DFT results

titanium molybdenum aluminum nitride (Ti2MoAlN2) (space group Imm2); PET-MAD-S 1.6 (machine-learned potential); formation energy: -0.96 eV per atom
zirconium aluminum nitride (Zr2AlN) (space group R-3m); PBEsol; density of states within about 0.2 eV of the Fermi energy: 0.371 states/eV per atom; mean Fermi velocity ⟨vF⟩: 4.526 10⁵ m/s
ZrNiP (space group P-6m2); PBEsol; ρ(300 K): 38.9 μΩ-cm
PdAgO2 (space group C2/m); HSE06; theoretical min. direct gap: 1.958 eV
copper titanium germanide (CuTiGe) (space group I4/mmm); r²SCAN+SOC; formation energy: -0.49 eV per atom
Ag2RhO2F (space group P-3m1); optB88-vdW; min. optical phonon freq. at Γ (imag. as negative): -44.58 cm-1
alpha-silicon nitride, +4.5% biaxial strain in the (11-20) plane, other dimensions held; r²SCAN; min. optical phonon freq. at Γ (imag. as negative): 213.2 cm-1; direction-averaged optical dielectric constant: 4.161; long-wavelength refractive index n∞ averaged over polarisation directions: 2.040; vs measured: unstrained Si3N4 (amorphous): electronic permittivity = 3.8; unstrained Si3N4 (α, P31c): refractive index = 2.1 (single crystal)
Ti-Ru-Ir-Al compound TiRuIrAl (space group F-43m); rev-vdW-DF2; min. optical phonon freq. at Γ (imag. as negative): 211.8 cm-1
Pt-In-Al compound Pt5InAl4 (space group P4/mmm); TM; density of states within about 0.2 eV of the Fermi energy: 0.295 states/eV per atom
MgZrSiO5 (space group Cc); MACE-MPA-0 (machine-learned potential); isotropic shear modulus μ (Hill approximation): 58.01 GPa; Young's modulus (Voigt–Reuss–Hill average): 147.4 GPa; Poisson's ratio (Hill): 0.271; aggregate compressional wave velocity VP: 7.120 km s⁻¹; transverse elastic wave velocity in the polycrystal: 3.994 km s⁻¹; Debye characteristic temperature from elastic data: 566.3 K
Ta2NbAsP2 (space group Amm2), -2% uniaxial strain along [001]; MACE-MPA-0 (machine-learned potential); V/N: 16.0 Å^3/atom
Zn2TiO4 (space group Imma); r²SCAN+rVV10; V/N: 10.7 Å^3/atom; vs measured: Zn2TiO4 (P4322): volume = 10.81 Å³/atom (diffraction)
Cs2GeCl2I2 (space group I4/mmm); TASK; effective mass of electrons: 0.30 mₑ
SnGe9Si2 (space group P3m1); r²SCAN (remark: metallic, and in good metals electrons carry most of the heat; the lattice part leaves out scattering by electrons, so may be too high); min. optical phonon freq. at Γ (imag. as negative): 37.94 cm-1; average κL at 300 K: 31.23 W/(m K); basal-plane (⊥ c) lattice thermal conductivity at T = 300 K: 37.86 W/(m K); directionally averaged lattice thermal conductivity at 300 K without isotope scattering: 35.57 W/(m K)
In3GaGe4O14 (space group R-3m); PBEsol (remark: doubtful); direction-averaged optical dielectric constant: 4.885; long-wavelength refractive index n∞ averaged over polarisation directions: 2.210
LiCuInAlTe4 (space group I-4), +2% uniaxial strain along [110]; PBEsol; ΔE vs. the undeformed cell: 1.708 meV/atom; uniaxial stress (+ tensile, − compressive): 0.924 GPa